compound  symmetry  system  method  result  measured
alpha-Bi2O2(SeO3)  -  -  r2SCAN+rVV10, harmonic  r2SCAN wavenumber of the lowest Γ-point optical phonon (negative when imaginary) 18 1/cm; r2SCAN wavenumber of the highest optical mode at Γ excluding the non-analytical term 817 1/cm; lowest r2SCAN vibrational frequency among modes that double the unit cell (negative for an imaginary mode) 13 1/cm; frequency of the most unstable phonon mode from r2SCAN (negative, or 0 if all modes are stable) 0 1/cm; r²SCAN maximum phonon frequency ω_max 820 1/cm; mode-averaged phonon frequency ω_avg from the r2SCAN meta-GGA 294 1/cm  -
cubic In3GaSb4  P-43m  -  r2SCAN+rVV10, harmonic  r2SCAN wavenumber of the lowest Γ-point optical phonon (negative when imaginary) 39 1/cm; r2SCAN wavenumber of the highest optical mode at Γ excluding the non-analytical term 198 1/cm; lowest r2SCAN vibrational frequency among modes that double the unit cell (negative for an imaginary mode) 33 1/cm; frequency of the most unstable phonon mode from r2SCAN (negative, or 0 if all modes are stable) 0 1/cm; r²SCAN maximum phonon frequency ω_max 205 1/cm; mode-averaged phonon frequency ω_avg from the r2SCAN meta-GGA 124 1/cm  -
monoclinic CaCu4P2  P21/c  -  r2SCAN, harmonic  r2SCAN wavenumber of the lowest Γ-point optical phonon (negative when imaginary) 73 1/cm; r2SCAN wavenumber of the highest optical mode at Γ excluding the non-analytical term 329 1/cm; lowest r2SCAN vibrational frequency among modes that double the unit cell (negative for an imaginary mode) 25 1/cm; frequency of the most unstable phonon mode from r2SCAN (negative, or 0 if all modes are stable) 0 1/cm; r²SCAN maximum phonon frequency ω_max 347 1/cm; mode-averaged phonon frequency ω_avg from the r2SCAN meta-GGA 179 1/cm  -
chalcopyrite MgGeP2  -  -  r2SCAN, harmonic  r2SCAN wavenumber of the lowest Γ-point optical phonon (negative when imaginary) 115 1/cm; r2SCAN wavenumber of the highest optical mode at Γ excluding the non-analytical term 389 1/cm; lowest r2SCAN vibrational frequency among modes that double the unit cell (negative for an imaginary mode) 73 1/cm; frequency of the most unstable phonon mode from r2SCAN (negative, or 0 if all modes are stable) 0 1/cm; r²SCAN maximum phonon frequency ω_max 419 1/cm; mode-averaged phonon frequency ω_avg from the r2SCAN meta-GGA 254 1/cm  -
Ag2HgSnTe4  I-4  -  r2SCAN+rVV10, harmonic  r2SCAN wavenumber of the lowest Γ-point optical phonon (negative when imaginary) 18 1/cm; r2SCAN wavenumber of the highest optical mode at Γ excluding the non-analytical term 178 1/cm; lowest r2SCAN vibrational frequency among modes that double the unit cell (negative for an imaginary mode) 17 1/cm; frequency of the most unstable phonon mode from r2SCAN (negative, or 0 if all modes are stable) 0 1/cm; r²SCAN maximum phonon frequency ω_max 185 1/cm; mode-averaged phonon frequency ω_avg from the r2SCAN meta-GGA 96 1/cm  -
B2 PdAl  Pm-3m  element: Pd  r2SCAN, harmonic  r2SCAN wavenumber of the lowest Γ-point optical phonon (negative when imaginary) 237 1/cm; r2SCAN wavenumber of the highest optical mode at Γ excluding the non-analytical term 237 1/cm; lowest r2SCAN vibrational frequency among modes that double the unit cell (negative for an imaginary mode) 94 1/cm; frequency of the most unstable phonon mode from r2SCAN (negative, or 0 if all modes are stable) 0 1/cm; r²SCAN maximum phonon frequency ω_max 332 1/cm; mode-averaged phonon frequency ω_avg from the r2SCAN meta-GGA 182 1/cm  -
trigonal Na2Sn4O9  P-3c1  element: Na  r2SCAN+rVV10, harmonic  r2SCAN wavenumber of the lowest Γ-point optical phonon (negative when imaginary) 71 1/cm; r2SCAN wavenumber of the highest optical mode at Γ excluding the non-analytical term 746 1/cm; lowest r2SCAN vibrational frequency among modes that double the unit cell (negative for an imaginary mode) 37 1/cm; frequency of the most unstable phonon mode from r2SCAN (negative, or 0 if all modes are stable) 0 1/cm; r²SCAN maximum phonon frequency ω_max 746 1/cm; mode-averaged phonon frequency ω_avg from the r2SCAN meta-GGA 360 1/cm  -
monoclinic NOCl  P21/c  -  r2SCAN+rVV10, harmonic  r2SCAN wavenumber of the lowest Γ-point optical phonon (negative when imaginary) 43 1/cm; r2SCAN wavenumber of the highest optical mode at Γ excluding the non-analytical term 2036 1/cm; lowest r2SCAN vibrational frequency among modes that double the unit cell (negative for an imaginary mode) 28 1/cm; frequency of the most unstable phonon mode from r2SCAN (negative, or 0 if all modes are stable) 0 1/cm; r²SCAN maximum phonon frequency ω_max 2049 1/cm; mode-averaged phonon frequency ω_avg from the r2SCAN meta-GGA 386 1/cm  -
cubic La12Ni6Pb  Im-3  -  r2SCAN, harmonic  r2SCAN wavenumber of the lowest Γ-point optical phonon (negative when imaginary) 23 1/cm; r2SCAN wavenumber of the highest optical mode at Γ excluding the non-analytical term 158 1/cm; lowest r2SCAN vibrational frequency among modes that double the unit cell (negative for an imaginary mode) 21 1/cm; frequency of the most unstable phonon mode from r2SCAN (negative, or 0 if all modes are stable) 0 1/cm; r²SCAN maximum phonon frequency ω_max 158 1/cm; mode-averaged phonon frequency ω_avg from the r2SCAN meta-GGA 78 1/cm  -
cubic La3Pd6Al2  Im-3m  -  r2SCAN, harmonic  r2SCAN wavenumber of the lowest Γ-point optical phonon (negative when imaginary) -29 1/cm; r2SCAN wavenumber of the highest optical mode at Γ excluding the non-analytical term 286 1/cm; lowest r2SCAN vibrational frequency among modes that double the unit cell (negative for an imaginary mode) 35 1/cm; frequency of the most unstable phonon mode from r2SCAN (negative, or 0 if all modes are stable) -29 1/cm; r²SCAN maximum phonon frequency ω_max 286 1/cm  -
cubic PdCd2Ga  F-43m  -  r2SCAN, harmonic  r2SCAN wavenumber of the lowest Γ-point optical phonon (negative when imaginary) 68 1/cm; r2SCAN wavenumber of the highest optical mode at Γ excluding the non-analytical term 139 1/cm; lowest r2SCAN vibrational frequency among modes that double the unit cell (negative for an imaginary mode) -49 1/cm; frequency of the most unstable phonon mode from r2SCAN (negative, or 0 if all modes are stable) -49 1/cm; r²SCAN maximum phonon frequency ω_max 167 1/cm  -
orthorhombic Sc3TaN4  Cmmm  -  r2SCAN, harmonic  r2SCAN wavenumber of the lowest Γ-point optical phonon (negative when imaginary) 163 1/cm; r2SCAN wavenumber of the highest optical mode at Γ excluding the non-analytical term 622 1/cm; lowest r2SCAN vibrational frequency among modes that double the unit cell (negative for an imaginary mode) 106 1/cm; frequency of the most unstable phonon mode from r2SCAN (negative, or 0 if all modes are stable) 0 1/cm; r²SCAN maximum phonon frequency ω_max 624 1/cm; mode-averaged phonon frequency ω_avg from the r2SCAN meta-GGA 378 1/cm  -
Sc3Ge4  Cmcm  -  r2SCAN, harmonic  r2SCAN wavenumber of the lowest Γ-point optical phonon (negative when imaginary) 65 1/cm; r2SCAN wavenumber of the highest optical mode at Γ excluding the non-analytical term 276 1/cm; lowest r2SCAN vibrational frequency among modes that double the unit cell (negative for an imaginary mode) -30 1/cm; frequency of the most unstable phonon mode from r2SCAN (negative, or 0 if all modes are stable) -30 1/cm; r²SCAN maximum phonon frequency ω_max 276 1/cm  -
trigonal KSn2  P-3m1  -  r2SCAN, harmonic  r2SCAN wavenumber of the lowest Γ-point optical phonon (negative when imaginary) 90 1/cm; r2SCAN wavenumber of the highest optical mode at Γ excluding the non-analytical term 171 1/cm; lowest r2SCAN vibrational frequency among modes that double the unit cell (negative for an imaginary mode) -17 1/cm; frequency of the most unstable phonon mode from r2SCAN (negative, or 0 if all modes are stable) -17 1/cm; r²SCAN maximum phonon frequency ω_max 174 1/cm  -
monoclinic Zr6C5  C2/m  element: C  r2SCAN, harmonic  r2SCAN wavenumber of the lowest Γ-point optical phonon (negative when imaginary) 179 1/cm; r2SCAN wavenumber of the highest optical mode at Γ excluding the non-analytical term 640 1/cm; lowest r2SCAN vibrational frequency among modes that double the unit cell (negative for an imaginary mode) 113 1/cm; frequency of the most unstable phonon mode from r2SCAN (negative, or 0 if all modes are stable) 0 1/cm; r²SCAN maximum phonon frequency ω_max 640 1/cm; mode-averaged phonon frequency ω_avg from the r2SCAN meta-GGA 351 1/cm  -
rhombohedral Sc3SbTe2  R-3m  element: Te  r2SCAN+rVV10, harmonic  r2SCAN wavenumber of the lowest Γ-point optical phonon (negative when imaginary) 98 1/cm; r2SCAN wavenumber of the highest optical mode at Γ excluding the non-analytical term 230 1/cm; lowest r2SCAN vibrational frequency among modes that double the unit cell (negative for an imaginary mode) 53 1/cm; frequency of the most unstable phonon mode from r2SCAN (negative, or 0 if all modes are stable) 0 1/cm; r²SCAN maximum phonon frequency ω_max 230 1/cm; mode-averaged phonon frequency ω_avg from the r2SCAN meta-GGA 149 1/cm  -
tetragonal CuCd2InS4  I-42m  -  r2SCAN+rVV10, harmonic  r2SCAN wavenumber of the lowest Γ-point optical phonon (negative when imaginary) 59 1/cm; r2SCAN wavenumber of the highest optical mode at Γ excluding the non-analytical term 311 1/cm; lowest r2SCAN vibrational frequency among modes that double the unit cell (negative for an imaginary mode) 40 1/cm; frequency of the most unstable phonon mode from r2SCAN (negative, or 0 if all modes are stable) 0 1/cm; r²SCAN maximum phonon frequency ω_max 327 1/cm; mode-averaged phonon frequency ω_avg from the r2SCAN meta-GGA 184 1/cm  -
Mg2HgZnSe4  I-42m  -  r2SCAN, harmonic  r2SCAN wavenumber of the lowest Γ-point optical phonon (negative when imaginary) 41 1/cm; r2SCAN wavenumber of the highest optical mode at Γ excluding the non-analytical term 287 1/cm; lowest r2SCAN vibrational frequency among modes that double the unit cell (negative for an imaginary mode) 31 1/cm; frequency of the most unstable phonon mode from r2SCAN (negative, or 0 if all modes are stable) 0 1/cm; r²SCAN maximum phonon frequency ω_max 325 1/cm; mode-averaged phonon frequency ω_avg from the r2SCAN meta-GGA 159 1/cm  -
trigonal NiRh2Zn3  P-3m1  -  r2SCAN, harmonic  r2SCAN wavenumber of the lowest Γ-point optical phonon (negative when imaginary) 68 1/cm; r2SCAN wavenumber of the highest optical mode at Γ excluding the non-analytical term 250 1/cm; lowest r2SCAN vibrational frequency among modes that double the unit cell (negative for an imaginary mode) 37 1/cm; frequency of the most unstable phonon mode from r2SCAN (negative, or 0 if all modes are stable) 0 1/cm; r²SCAN maximum phonon frequency ω_max 267 1/cm; mode-averaged phonon frequency ω_avg from the r2SCAN meta-GGA 175 1/cm  -
monoclinic Ag2MgSiSeS3  Cm  -  r2SCAN, harmonic  r2SCAN wavenumber of the lowest Γ-point optical phonon (negative when imaginary) 45 1/cm; r2SCAN wavenumber of the highest optical mode at Γ excluding the non-analytical term 498 1/cm; lowest r2SCAN vibrational frequency among modes that double the unit cell (negative for an imaginary mode) 24 1/cm; frequency of the most unstable phonon mode from r2SCAN (negative, or 0 if all modes are stable) 0 1/cm; r²SCAN maximum phonon frequency ω_max 532 1/cm; mode-averaged phonon frequency ω_avg from the r2SCAN meta-GGA 208 1/cm  -
orthorhombic Bi2WO6  Aea2  -  r2SCAN, harmonic  r2SCAN wavenumber of the lowest Γ-point optical phonon (negative when imaginary) -32 1/cm; r2SCAN wavenumber of the highest optical mode at Γ excluding the non-analytical term 989 1/cm; lowest r2SCAN vibrational frequency among modes that double the unit cell (negative for an imaginary mode) -36 1/cm; frequency of the most unstable phonon mode from r2SCAN (negative, or 0 if all modes are stable) -36 1/cm; r²SCAN maximum phonon frequency ω_max 989 1/cm  Bi2WO6 (orthorhombic Aurivillius, Pca21): highest zone-centre phonon = 816 cm⁻¹ (powder, 300 K, Raman)
tetragonal Tl2MgCl4  I4/mmm  element: Tl  r2SCAN, harmonic  r2SCAN wavenumber of the lowest Γ-point optical phonon (negative when imaginary) 23 1/cm; r2SCAN wavenumber of the highest optical mode at Γ excluding the non-analytical term 300 1/cm; lowest r2SCAN vibrational frequency among modes that double the unit cell (negative for an imaginary mode) -20 1/cm; frequency of the most unstable phonon mode from r2SCAN (negative, or 0 if all modes are stable) -20 1/cm; r²SCAN maximum phonon frequency ω_max 332 1/cm  -
tetragonal TbAgOSe  P4/nmm  element: Ag  r2SCAN, harmonic  r2SCAN wavenumber of the lowest Γ-point optical phonon (negative when imaginary) 29 1/cm; r2SCAN wavenumber of the highest optical mode at Γ excluding the non-analytical term 508 1/cm; lowest r2SCAN vibrational frequency among modes that double the unit cell (negative for an imaginary mode) -25 1/cm; frequency of the most unstable phonon mode from r2SCAN (negative, or 0 if all modes are stable) -25 1/cm; r²SCAN maximum phonon frequency ω_max 582 1/cm  -
orthorhombic Li3Zn2F7  Cmc21  -  r2SCAN, harmonic  r2SCAN wavenumber of the lowest Γ-point optical phonon (negative when imaginary) -41 1/cm; r2SCAN wavenumber of the highest optical mode at Γ excluding the non-analytical term 551 1/cm; lowest r2SCAN vibrational frequency among modes that double the unit cell (negative for an imaginary mode) 36 1/cm; frequency of the most unstable phonon mode from r2SCAN (negative, or 0 if all modes are stable) -41 1/cm; r²SCAN maximum phonon frequency ω_max 586 1/cm  -
rhombohedral HgIn4P4S  R3m  -  r2SCAN, harmonic  r2SCAN wavenumber of the lowest Γ-point optical phonon (negative when imaginary) 23 1/cm; r2SCAN wavenumber of the highest optical mode at Γ excluding the non-analytical term 337 1/cm; lowest r2SCAN vibrational frequency among modes that double the unit cell (negative for an imaginary mode) 17 1/cm; frequency of the most unstable phonon mode from r2SCAN (negative, or 0 if all modes are stable) 0 1/cm; r²SCAN maximum phonon frequency ω_max 338 1/cm; mode-averaged phonon frequency ω_avg from the r2SCAN meta-GGA 193 1/cm  -
BaLaMgRuO6  I-4  -  harmonic phonons (r2SCAN, with PBEsol+U's Born charges)  r2SCAN wavenumber of the lowest Γ-point optical phonon (negative when imaginary) -44 1/cm; r2SCAN wavenumber of the highest optical mode at Γ excluding the non-analytical term 728 1/cm; lowest r2SCAN vibrational frequency among modes that double the unit cell (negative for an imaginary mode) 44 1/cm; frequency of the most unstable phonon mode from r2SCAN (negative, or 0 if all modes are stable) -44 1/cm; r²SCAN maximum phonon frequency ω_max 728 1/cm  -
monoclinic B4C  Cm  -  r2SCAN, harmonic  r2SCAN wavenumber of the lowest Γ-point optical phonon (negative when imaginary) 391 1/cm; r2SCAN wavenumber of the highest optical mode at Γ excluding the non-analytical term 1620 1/cm; lowest r2SCAN vibrational frequency among modes that double the unit cell (negative for an imaginary mode) 260 1/cm; frequency of the most unstable phonon mode from r2SCAN (negative, or 0 if all modes are stable) 0 1/cm; r²SCAN maximum phonon frequency ω_max 1651 1/cm; mode-averaged phonon frequency ω_avg from the r2SCAN meta-GGA 751 1/cm  B4C (alloy, R-3m): highest zone-centre phonon = 1590 cm⁻¹ (infrared spectroscopy)
orthorhombic HoRu2B2  Fddd  -  r2SCAN, harmonic  r2SCAN wavenumber of the lowest Γ-point optical phonon (negative when imaginary) 20 1/cm; r2SCAN wavenumber of the highest optical mode at Γ excluding the non-analytical term 805 1/cm; lowest r2SCAN vibrational frequency among modes that double the unit cell (negative for an imaginary mode) 48 1/cm; frequency of the most unstable phonon mode from r2SCAN (negative, or 0 if all modes are stable) 0 1/cm; r²SCAN maximum phonon frequency ω_max 805 1/cm; mode-averaged phonon frequency ω_avg from the r2SCAN meta-GGA 310 1/cm  -
cubic Cd2Ta2O7  Fd-3m  element: Cd  r2SCAN, harmonic  r2SCAN wavenumber of the lowest Γ-point optical phonon (negative when imaginary) 42 1/cm; r2SCAN wavenumber of the highest optical mode at Γ excluding the non-analytical term 921 1/cm; lowest r2SCAN vibrational frequency among modes that double the unit cell (negative for an imaginary mode) 33 1/cm; frequency of the most unstable phonon mode from r2SCAN (negative, or 0 if all modes are stable) 0 1/cm; r²SCAN maximum phonon frequency ω_max 927 1/cm; mode-averaged phonon frequency ω_avg from the r2SCAN meta-GGA 316 1/cm  -
orthorhombic La3Ni2Si3  Cmcm  -  r2SCAN, harmonic  r2SCAN wavenumber of the lowest Γ-point optical phonon (negative when imaginary) 53 1/cm; r2SCAN wavenumber of the highest optical mode at Γ excluding the non-analytical term 318 1/cm; lowest r2SCAN vibrational frequency among modes that double the unit cell (negative for an imaginary mode) 26 1/cm; frequency of the most unstable phonon mode from r2SCAN (negative, or 0 if all modes are stable) 0 1/cm; r²SCAN maximum phonon frequency ω_max 318 1/cm; mode-averaged phonon frequency ω_avg from the r2SCAN meta-GGA 170 1/cm  -
orthorhombic Li2HfO3  Cmmm  -  r2SCAN, harmonic  r2SCAN wavenumber of the lowest Γ-point optical phonon (negative when imaginary) 217 1/cm; r2SCAN wavenumber of the highest optical mode at Γ excluding the non-analytical term 657 1/cm; lowest r2SCAN vibrational frequency among modes that double the unit cell (negative for an imaginary mode) 13 1/cm; frequency of the most unstable phonon mode from r2SCAN (negative, or 0 if all modes are stable) 0 1/cm; r²SCAN maximum phonon frequency ω_max 802 1/cm; mode-averaged phonon frequency ω_avg from the r2SCAN meta-GGA 368 1/cm  -
tetragonal Y5AsS4  I4/m  element: Y  r2SCAN, harmonic  r2SCAN wavenumber of the lowest Γ-point optical phonon (negative when imaginary) 100 1/cm; r2SCAN wavenumber of the highest optical mode at Γ excluding the non-analytical term 282 1/cm; lowest r2SCAN vibrational frequency among modes that double the unit cell (negative for an imaginary mode) 63 1/cm; frequency of the most unstable phonon mode from r2SCAN (negative, or 0 if all modes are stable) 0 1/cm; r²SCAN maximum phonon frequency ω_max 284 1/cm; mode-averaged phonon frequency ω_avg from the r2SCAN meta-GGA 185 1/cm  -